Computed values

Q: What does BLYP give for BaAg5 in F-43m (remark: without LO-TO splitting)?
A: The ω_max(Γ) is 171 cm-1.

Q: What does PBEsol give for orthorhombic Zn6SeSTe4 in No. 23 (-0.8% biaxial strain in the (010) plane) (remark: without LO-TO splitting)?
A: The ω_max(Γ) is 278 cm-1.

Q: What does rev-vdW-DF2 give for orthorhombic S in No. 63 (remark: without LO-TO splitting)?
A: The ω_max(Γ) is 703 cm-1.
Measurements on S (Fddd) find a highest zone-centre phonon of 476.8 cm⁻¹ (vibrational spectroscopy below 20 K).

Task: estimate the LDA result for Mg2Ni3Si Laves phase (remark: without LO-TO splitting).
Answer: ω_max(Γ) 459 cm-1

Q: What does HSE06 give for rock-salt TaC (remark: without LO-TO splitting)?
A: The ω_max(Γ) is 570 cm-1.

Task: estimate the B3LYP result for monoclinic NaGaAs in No. 12 (-1% biaxial strain in the (001) plane) (remark: without LO-TO splitting).
Answer: ω_max(Γ) 263 cm-1

Q: What does MACE-MPA-0 (machine-learned potential) give for hexagonal KInO2 in No. 194 (+1% biaxial strain in the (11-20) plane) (remark: without LO-TO splitting)?
A: The ω_max(Γ) is 479 cm-1.

Q: What does PET-OMat-S (machine-learned potential) give for Co6ZnGaGe4 in P6/mmm (remark: without LO-TO splitting)?
A: The ω_max(Γ) is 363 cm-1.

Q: What does r2SCAN give for BeCd5S4Se2 in Cm (remark: without LO-TO splitting)?
A: The ω_max(Γ) is 475 cm-1.

Task: estimate the MACE-MPA-0 (machine-learned potential) result for tetragonal Sc2MnAuC in No. 123 (at 2 GPa) (remark: not the ground state; without LO-TO splitting).
Answer: ω_max(Γ) 583 cm-1

Task: estimate the PET-OMAD-S (machine-learned potential) result for orthorhombic TaVNi6 in No. 65 (+3% uniaxial strain along [100], other dimensions held) (remark: without LO-TO splitting).
Answer: ω_max(Γ) 266 cm-1

Task: estimate the r2SCAN result for trigonal B4P2AsSb in No. 156 (remark: without LO-TO splitting).
Answer: ω_max(Γ) 781 cm-1

Q: What does MACE-MPA-0 (machine-learned potential) give for monoclinic Pb3Sn3SeS5 in No. 8 (-1.5% biaxial strain in the (100) plane) (remark: without LO-TO splitting)?
A: The ω_max(Γ) is 220 cm-1.

Task: estimate the HSE06 result for rhombohedral Pd3Co2CuIn6 in No. 148 (remark: without LO-TO splitting).
Answer: ω_max(Γ) 214 cm-1

Task: estimate the PBEsol result for rhombohedral Sr7CaAs4 in No. 160 (on the lattice of Sr7CaP4) (remark: without LO-TO splitting).
Answer: ω_max(Γ) 190 cm-1

Q: What does AM05 give for cubic perovskite SrSiO3 (at 15 GPa) (remark: without LO-TO splitting)?
A: The ω_max(Γ) is 709 cm-1.

Q: What does PBEsol give for orthorhombic VCrB2 in No. 38 (at 10 GPa) (remark: without LO-TO splitting)?
A: The ω_max(Γ) is 852 cm-1.

Task: estimate the r2SCAN result for GaVO4 in P2/c (remark: without LO-TO splitting).
Answer: ω_max(Γ) 838 cm-1

Task: estimate the PBEsol result for In2AlN3 in Fmm2 (remark: without LO-TO splitting).
Answer: ω_max(Γ) 680 cm-1

Task: estimate the PBEsol result for Pb2AlNbO6 in Pmm2 (remark: without LO-TO splitting).
Answer: ω_max(Γ) 711 cm-1

Task: estimate the HSE06 result for orthorhombic Sr3Ga2SnPb in No. 44 (remark: without LO-TO splitting).
Answer: ω_max(Γ) 252 cm-1

Q: What does PBEsol give for hexagonal ThTlInF6 in No. 174 (+3% biaxial strain in the (0001) plane) (remark: without LO-TO splitting)?
A: The ω_max(Γ) is 425 cm-1.

Q: What does PBEsol give for CaIn4Bi2 in C2/m (remark: without LO-TO splitting)?
A: The ω_max(Γ) is 157 cm-1.

Task: estimate the BEEF-vdW result for tetragonal TiAgCu in No. 107 (on the lattice of ZrAgCu) (remark: without LO-TO splitting).
Answer: ω_max(Γ) 186 cm-1